* ZnAl2O4 spinel [Fd-3m, #227]: revPBE (remark: without LO-TO splitting) highest phonon wavenumber at q = 0 (without LO–TO splitting) 725 cm^-1; vs experiment: highest zone-centre phonon = 758 cm⁻¹ (single crystal, Raman)
* T′-phase Nd2CuO4: rev-vdW-DF2 (remark: without LO-TO splitting) highest phonon wavenumber at q = 0 (without LO–TO splitting) 505 cm^-1; vs experiment: highest zone-centre phonon = 510 cm⁻¹ (single crystal, 300 K, infrared reflectance)
* 1T-ZrS2 [P-3m1, #164]: revPBE+D3 (remark: without LO-TO splitting) highest phonon wavenumber at q = 0 (without LO–TO splitting) 333 cm^-1; vs experiment: highest zone-centre phonon = 332.7 cm⁻¹ (1T trigonal (phase I), powder, Raman scattering)
* wurtzite AlN [P63mc, #186]: PBE (remark: without LO-TO splitting) highest phonon wavenumber at q = 0 (without LO–TO splitting) 705 cm^-1; vs experiment: AlN (F-43m): highest zone-centre phonon = 646 cm⁻¹ (film, infrared spectroscopic ellipsometry)
* nine-layer rhombohedral BaRuO3: r²SCAN+D4 (remark: without LO-TO splitting) highest phonon wavenumber at q = 0 (without LO–TO splitting) 642 cm^-1; vs experiment: highest zone-centre phonon = 625 cm⁻¹ (9-layer polytype, single crystal, 300 K, Raman scattering)
* orthorhombic PdSe2 [Pbca]: rVV10 (remark: without LO-TO splitting) highest phonon wavenumber at q = 0 (without LO–TO splitting) 235 cm^-1; vs experiment: highest zone-centre phonon = 271.5 cm⁻¹ (orthorhombic puckered pentagonal layered, 300 K, Raman)
* spinel ZnCo2O4: BEEF-vdW (remark: without LO-TO splitting) highest phonon wavenumber at q = 0 (without LO–TO splitting) 666 cm^-1; vs experiment: ZnCo2O4 (spinel, Fd-3m): highest zone-centre phonon = 686.31 cm⁻¹ (A1g, highest Raman mode, cation-disordered electrodeposited film, Raman spectroscopy)
* tantalum aluminum carbide (Ta4AlC3) [P63/mmc, #194]: r²SCANh (remark: without LO-TO splitting) highest phonon wavenumber at q = 0 (without LO–TO splitting) 691 cm^-1; vs experiment: highest zone-centre phonon = 685 cm⁻¹ (α, highest Raman-active mode, E1g, Raman spectroscopy)
* zinc blende InSb [F-43m, #216]: optB86b-vdW (remark: without LO-TO splitting) highest phonon wavenumber at q = 0 (without LO–TO splitting) 170 cm^-1; vs experiment: highest zone-centre phonon = 184.8 cm⁻¹
* cubic SiP2O7 [Pa-3, #205]: r²SCAN+D4 (remark: without LO-TO splitting) highest phonon wavenumber at q = 0 (without LO–TO splitting) 1368 cm^-1; vs experiment: highest zone-centre phonon = 1234 cm⁻¹ (cubic, polycrystal, Ag mode, Raman spectroscopy)
* rhombohedral CrBr3: MS2 (remark: without LO-TO splitting) highest phonon wavenumber at q = 0 (without LO–TO splitting) 311 cm^-1; vs experiment: highest zone-centre phonon = 278 cm⁻¹ (rhombohedral BiI3 type, single crystal, Raman spectroscopy)
* rock-salt NaBr [Fm-3m]: optB88-vdW (remark: without LO-TO splitting) highest phonon wavenumber at q = 0 (without LO–TO splitting) 141 cm^-1; vs experiment: NaBr (Fm-3m): highest zone-centre phonon = 135 cm⁻¹ (film, far-infrared transmission)
* rock salt EuTe [Fm-3m, #225]: vdW-DF3-opt2 (remark: without LO-TO splitting) highest phonon wavenumber at q = 0 (without LO–TO splitting) 120 cm^-1; vs experiment: EuTe (Fm-3m): highest zone-centre phonon = 110 cm⁻¹ (at 5 K, by far-infrared transmission, on a film)
* 211 MAX phase Nb2AlC: PBE0 (remark: without LO-TO splitting) highest phonon wavenumber at q = 0 (without LO–TO splitting) 669 cm^-1
* cadmium chloride (CdCl2) [R-3m, #166]: PBE0 (remark: without LO-TO splitting) highest phonon wavenumber at q = 0 (without LO–TO splitting) 216 cm^-1
* rutile MgF2: HSE06 (remark: without LO-TO splitting) highest phonon wavenumber at q = 0 (without LO–TO splitting) 511 cm^-1; vs experiment: highest zone-centre phonon = 515 cm⁻¹ (polarized Raman scattering at room temperature)